Calculated properties

PET-OMat-S (machine-learned potential) predicts that Ni3 Sn4 [C2/m] (shear strain of +3.6% between the [010] and [100] directions) has an energy relative to the unstrained cell of 3.100 meV/atom and a shear stress of 1.519 GPa. MS-PBEl predicts that Nb2 Pt1 [I4/mcm] (+1.6% biaxial strain in (001), no Poisson relaxation) has a density of states within about 0.2 eV of the Fermi level of 0.847 states/eV per atom, an energy relative to the unstrained cell of 13.61 meV/atom and a mean in-plane stress, positive in tension of 7.897 GPa. DFT (LDA) gives F5 Pd1 Rb2 [P4/mmm] (P = 7.5 GPa) a volume of 14.7 Å³/atom. vdW-DF2 predicts that LaZr2Ir2 [I4/mmm] has a volume of 24.5 Å³/atom. DFT (r2SCAN) gives YSbO3 [R3m] (on the lattice of InSbO3) a mean distance to the nearest neighbour of 2.003 Å and a mean distance from the Y site to its 6 nearest neighbours of 2.207 Å. hybrid DFT (HSE06) predicts that Ag1 Cl3 Mg1 [P-31m] (-1.2% (11-20) biaxial strain) has a calculated smallest direct gap of 4.684 eV. DFT (LDA) gives Bi1 In6 Sb2 Se1 Te2 [C2/m] a density of states within about 0.4 eV of the Fermi level of 0.407 states/eV per atom. MS2 predicts that TaIrTiAl [F-43m] (remark: not the ground state) has a magnetic moment of 0.72 μB/atom. PET-MAD-S 1.6 (machine-learned potential) gives Ca1 Hg2 S5 Zn2 [R3m] a volume of 24.2 Å³/atom. DFT (PBEsol) predicts that MgBe2Zn2S5 [R3m] (remark: without LO-TO splitting) has a highest zone-center phonon of 610 cm-1. Experiment gives unstrained NbFeSb (F-43m) a thermal conductivity of 14 W/(m K) (polycrystal, 295 K, laser flash) and a thermal conductivity of 17.3 W/(m K) (polycrystal, 99% dense, 295 K, less the electrons' part, laser flash). PET-MAD-S 1.6 (machine-learned potential) gives half-Heusler NbFeSb (-1% (001) biaxial strain) a mean lattice thermal conductivity at 300 K of 29.18 W/(m K), a lattice thermal conductivity across the c axis at 300 K of 29.14 W/(m K), a lattice thermal conductivity along the c axis at 300 K of 29.27 W/(m K) and a mean lattice thermal conductivity at 300 K with a single isotope of each element of 29.49 W/(m K). MACE-MPA-0+D3(BJ) (machine-learned potential) gives Al1 Cl6 Cs1 Pb1 [P312] a formation energy of -1.73 eV/atom. r²SCAN+D3(BJ) gives ZrVN2 [Pmma] a formation energy of -1.48 eV/atom. PET-OMAD-S (machine-learned potential) predicts that As4 Ir4 S1 Se3 [R3] has an elastic constant C44 of 108.8 GPa, a Poisson's ratio (Hill average) of 0.251, a longitudinal speed of sound in a polycrystal of 5.176 km/s, a transverse speed of sound in a polycrystal of 2.986 km/s and an elastic Debye temperature of 382.7 K. HSEsol gives LaPdZn2Si [Imm2] a density of states within about 0.2 eV of the Fermi level of 0.368 states/eV per atom. In experiments on Ir (Fm-3m), the volume is 14.15 Å³/atom (diffraction). GFN1-xTB (tight binding) gives hcp Ir a volume of 15.4 Å³/atom.